At the TPSS level, Mn2PCl (P3m1, no. 156) (spins antiparallel between neighbouring (0001) planes) shows a magnetic moment of 0.43 μ_B/atom.

At the PBE+D3(BJ) level, NbWMo2S8 (Cm) (-1.2% uniaxial strain along [010]) shows a longest W–neighbour distance in the first coordination sphere of 2.403 Å and an average strain perpendicular to the loading direction of 0.239 %.

At the r²SCAN level, ordered Cd0.5Hg0.5Se (P3m1, no. 156) (+1% (0001) biaxial strain) shows a lattice strain Δd/d_0 of the (0001) planes of -0.887 %.

At the r²SCAN level, BaSrZr2O6 (Cmcm) (+0.8% biaxial strain in the (001) plane) shows a cell volume per atom of 14.6 A^3/atom.

At the GGA-PBEsol level, Sn2GeSiO8 (I-4, no. 82) shows a Hill shear modulus of 57.57 GPa, a Young's modulus (Voigt–Reuss–Hill average) of 157.5 GPa, a single-crystal elastic constant C11 of 363.7 GPa, a single-crystal elastic constant C12 of 201.7 GPa and a single-crystal elastic constant C13 of 132.6 GPa.

According to GGA-PBEsol, ordered In0.4Al0.6As (R3m, no. 160) (-1.5% (0001) biaxial strain) has a cell volume per atom of 24.4 A^3/atom.

According to GGA-PBEsol, wurtzite AlP (P63mc) (+1% uniaxial strain along [1-100]) has an average strain perpendicular to the loading direction of -0.260 %.

According to LDA, diamond cubic silicon has a computed bandgap energy of 0.44 eV. In experiments on it, the band gap is 1.1 eV (diamond cubic).

At the GFN1-xTB (tight binding) level, AlInPAs (R3m, no. 160) (-1% (0001) biaxial strain) shows a cell volume per atom of 23.4 A^3/atom.

At the GGA-PBE level, AlRuLa2O6 (P4/mmm, no. 123) (remark: doubtful) shows a magnetic moment of 0.00 μ_B/atom.

At the GGA-PBEsol level, BST50 (Pm, no. 6) (-1.6% (100) biaxial strain) shows a unit-cell edge length a of 4.051 Å, a b-axis lattice constant of 3.868 Å, a lattice parameter c of 7.786 Å, a theoretical density of 5.672 g/cm^3, a nearest-neighbor distance averaged over all atoms of 2.059 Å and a shortest Ti–X distance (X in the first shell) of 1.846 Å.

According to PBE+D4, fluorite calcium fluoride has a cell volume per atom of 14.0 A^3/atom. As measured, it has a volume of 13.59 Å³/atom (diffraction).

At the GGA-PBE level, α-cadmium sulfate (Pmn21, no. 31) shows a cell volume per atom of 13.0 A^3/atom. As measured, CdSO4 (Pmn21) has a volume of 12.12 Å³/atom (diffraction).

According to WC, a two-dimensional structure of niobium ditelluride has a WF of 4.64 eV.

At the HSE06@PBE level, a sheet of SnBiInTe4 (+0.75% biaxial strain in its plane) shows a computed bandgap energy of 0.64 eV.

According to PBE+D3(BJ), TiSnS4 (P-3m1) has a cell volume per atom of 20.4 A^3/atom.

At the GGA-PBEsol level, Cd5STe4 (R3m) (+0.8% uniaxial strain along [11-20]) shows a computed bandgap energy of 0.24 eV.

According to LDA, NbTaTiN3 (Imm2, no. 44) has an electronic DOS in a window of about ±0.2 eV centered on the Fermi energy of 0.406 states/eV per atom.

At the PBEsol+U level, AlFeLa2O6 (Fm-3m, no. 225) (under 2.5 GPa pressure) shows a cell volume per atom of 11.2 A^3/atom.

According to GGA-PBEsol, lutetium niobate (P2/c, no. 13) has a cell volume per atom of 11.7 A^3/atom.

According to GGA-PBE, BiMgScSb (P4/nmm, no. 129) has an electronic DOS in a window of about ±0.2 eV centered on the Fermi energy of 0.591 states/eV per atom.

At the rVV10 level, CoSBr (Pmmn, no. 59) shows a magnetic moment of 0.02 μ_B/atom.

According to PET-OMAD-S+D3(BJ) (machine-learned potential), lithium bromide (P63/mmc, no. 194) (-1% (10-10) biaxial strain) has a strain-induced change in total energy of 0.755 meV/atom and a half-trace of the in-plane stress tensor (compression negative) of -0.678 GPa.

According to PET-OMat-S (machine-learned potential), Pd3CoTiSi10 (R3m, no. 160) (remark: without LO-TO splitting) has a highest phonon wavenumber at q = 0 (without LO–TO splitting) of 384 cm⁻¹.